First-principles data

HSE06 hybrid DFT gives Lu6CdSnO12 (P1) a calculated band gap Eg of 4.6 eV.
r2SCAN+rVV10 gives Ag2MnSnTe4 (I-42m) (remark: with a gain too small to trust) a spin-spiral wavelength λ of 14 Å, a departure from collinearity between the closest mutually rotated neighbouring moments in the spiral of 13 ° and a spin-spiral twist rate q of 264 ° per nm.
r2SCAN+rVV10 predicts that AuTaSbS5 (No. 2) has a mean atomic volume of 22 Å^3/atom.
a Pourbaix diagram (r2SCAN, with tabulated energies of ions and oxides) predicts that CaBe5P4 (P2/m) (pH: 7) has a Gibbs free energy relative to the stable Pourbaix phases at 1.23 V and pH 7 of 6.75 eV/atom, a fraction of atoms, not counting oxygen and hydrogen, that pass into solution or the gas phase at pH 7 and a potential of 1.23 V of 25 % and a volume of O-bearing solid corrosion products normalized to the volume of material consumed (pH 7, 1.23 V) of 2.3.
r2SCAN+U+rVV10 predicts that cubic Co3O4 has a magnetization M of 0.0 μB per atom.
r2SCAN meta-GGA predicts that WMn5Al2 (No. 123) has a magnetization μ_0M (r2SCAN) of 0.00 T.
r2SCAN meta-GGA gives ScRe2Os2B3C2(10-12) (No. 194) a surface energy per unit area of 2.9 J/m^2.
r2SCAN+rVV10 predicts that Rh3Te4 (No. 148) (ISPIN = 1) has a formation energy per atom of -0.3 eV/atom.
r2SCAN+DMFT at 600 K with a fixed double counting, paramagnetic predicts that Fe3CoSi4 (No. 146) (double counting: fixed, bands: r2scan, kelvin: 600) has a DMFT bandgap Eg in the PM phase of 0.0 eV, a DMFT mass enhancement of 1.50, a linear specific-heat coefficient γ (DMFT, per f.u.) of 31.5 mJ/(mol K²), a maximum persistent local magnetic moment along one axis in the paramagnetic state (DMFT) of 0.30 μB and a largest DMFT instantaneous local moment m_inst along the spin quantisation axis of 1.59 μB.
r2SCAN+rVV10 predicts that Cu4CrSe5 (No. 164) has a calculated band gap Eg of 0.0 eV.
G0W0 from HSE06 gives rhombohedral perovskite LaCuO3 a minimum direct quasiparticle gap within a single spin channel (G_0W_0, HSE06 starting point) of 2.81 eV, a splitting between majority- and minority-spin conduction band edges in HSE06-based G0W0 of 0.00 eV, an Eg (G0W0/HSE06) of 2.31 eV and a valence band edge spin splitting (HSE06+G0W0) of 0.00 eV.
r2SCAN meta-GGA gives Zn2MoO5 (P21/m) a mass density of 4.68 g/cm³, a signed distance to the hull of all other phases (positive above) of 49 meV per atom and an energy of cohesion of 4.69 eV/atom.
r2SCAN+rVV10 gives WMo2O7 (No. 2) a mass density of 7.19 g/cm³, a signed distance to the hull of all other phases (positive above) of 19 meV per atom, an energy of cohesion of 6.24 eV/atom and a DOS at the Fermi level of 0.15 per eV per atom.
r2SCAN meta-GGA gives Fe7Al8 (No. 20) a formation energy per atom of -0.2 eV/atom.
r2SCAN meta-GGA gives Th4Ir7Cu(01-12) (No. 166) a surface energy per unit area of 1.8 J/m^2.
r2SCAN meta-GGA gives Hf3C2N (No. 164) a formation energy per atom of -1.4 eV/atom.
r2SCAN meta-GGA gives NaMoRe2O6 (P-1) a calculated band gap Eg of 1.4 eV.
r2SCAN meta-GGA predicts that YCo3Si (No. 166) has a mean atomic volume of 14 Å^3/atom.
r2SCAN meta-GGA predicts that FeNi2Ge3(111) (No. 62) has a workfunction of 4.6 eV.
r2SCAN+U gives Mg7FeV6O14 (P-1) a calculated band gap Eg of 2.0 eV.
r2SCAN+rVV10 gives NiVTeS3 (No. 2) a maximum on-site magnetic moment of 1.30 μB, a μ_0M_s of 0.13 T and a Fermi-level spin polarization magnitude of 42 %.
r2SCAN meta-GGA predicts that Co4NiIr5(101) (No. 13) has a workfunction of 5.2 eV.
r2SCAN+U gives BiMoO3 (No. 161) a magnetization M of 0.0 μB per atom.
r2SCAN meta-GGA predicts that ZrMo2O5 (No. 1) has a formation energy per atom of -2.4 eV/atom.